DFT results

scheelite-type ZrSiO₄ was studied in PBE, where its calculated bandgap equals 4.3 eV. In the lab, ZrSiO4 (I41/amd) shows a band gap of 7.1 eV (estimate from synchrotron-excited luminescence spectra).
stannite Cu₂HgSnSe₄ in I4̄2m (+4.5% uniaxial strain along [001]) was studied in LDA, where its calculated bandgap equals 0.0 eV. As measured, unstrained Cu2HgSnSe4 (stannite, I-42m) has a band gap of 0.17 eV (300 K, direct).
SnZrSe₄ in I4̄ (+1% biaxial strain in the (001) plane) was studied in HSE06@PBE, where its calculated bandgap equals 1.9 eV.
Within rSCAN, Cr₂AlVSe₆ in R3 (remark: doubtful: so small a gap may close between the k-points) is found to have a calculated bandgap of 0.0 eV.
ordered SnSe₀.₅Te₀.₅ in R3̄m (at 1.5 GPa) was studied in LDA, where its calculated bandgap equals 0.0 eV.
Within PBE, BaSnO2Se in P4/mmm (on the lattice of BaSnO2S) is found to have a calculated bandgap of 0.0 eV.
cubic perovskite BaTiO₃ (started as Pm-3m) was studied in HSE06, where its calculated bandgap equals 3.0 eV. Experiment gives it a band gap of 3.41 eV (thermal gap from high-temperature equilibrium conductivity (above 600 C), conductivity minimum vs PO2).
NbW in Pm3̄m was studied in rVV10, where its calculated bandgap equals 0.0 eV.
Ga₅AlP₂As₄ in R3 (at 4 GPa) was studied in PBEsol+D3, where its calculated bandgap equals 1.1 eV.
Within HSE06@PBE, ordered Ga₀.₅Al₀.₅N in P3m1 is found to have a calculated bandgap of 4.1 eV.
Within HSE06@PBE, Ba₂Hf₂N₃F₃ in P4̄m2 is found to have a calculated bandgap of 3.6 eV.
ordered CdS₀.₅Se₀.₅ in R3m (+0.5% biaxial strain in the (0001) plane) was studied in PBEsol, where its calculated bandgap equals 0.6 eV.
Within GW (G0W0 from PBEsol), TlScS₂ in P6₃/mmc (+2% biaxial strain in the (0001) plane, other dimensions held) is found to have a calculated bandgap of 1.5 eV. Experiment gives unstrained TlScS2 (P63/mmc) a band gap of 1.51 eV (optical).
LuB₄ in P4/mbm (on the lattice of YB4) was studied in PBE, where its calculated bandgap equals 0.0 eV.
Within GW (G0W0 from PBE), h-BN (-0.75% biaxial strain in the (0001) plane) is found to have a calculated bandgap of 5.2 eV. In the lab, unstrained BN (hexagonal, P63/mmc) shows a band gap of 6.4 eV (approximate).
Sr₃HfTi₂O₉ in P4/mmm (+1.6% biaxial strain in the (110) plane, other dimensions held) was studied in HSE06, where its calculated bandgap equals 3.1 eV.
Within HSE06@PBE, ordered Na₀.₅Li₀.₅Ta₀.₅Nb₀.₅O₃ in C2 (+1% biaxial strain in the (100) plane) is found to have a calculated bandgap of 5.8 eV.
Within HSE06, LiScCoH₅ in P4/nmm (+1.5% biaxial strain in the (001) plane) (remark: doubtful: the step to a band edge, which was taken from another method's bands, may not hold here) is found to have a calculated bandgap of 1.3 eV.
Within PBE, YAlO3 in R3m is found to have a calculated bandgap of 4.0 eV.
ordered Cd₀.₅Hg₀.₅Te in P4/mmm (+0.75% uniaxial strain along [001]) was studied in LDA, where its calculated bandgap equals 0.0 eV.
Within HSE06, BaPbTi2O6 in P4mm (on the lattice of SrPbTi2O6) is found to have a calculated bandgap of 2.6 eV.
Li2NbBiO6 in R3 was studied in PBE0@PBE, where its calculated bandgap equals 3.6 eV.
α-quartz SiO₂ (-4.5% biaxial strain in the (0001) plane, other dimensions held) was studied in PBEsol+D3(BJ), where its calculated bandgap equals 6.0 eV. In experiments on unstrained SiO2 (quartz, P3121), the band gap is 9.0 eV (approximate).
CdCuSSe in R3m was studied in PW91, where its calculated bandgap equals 0.0 eV.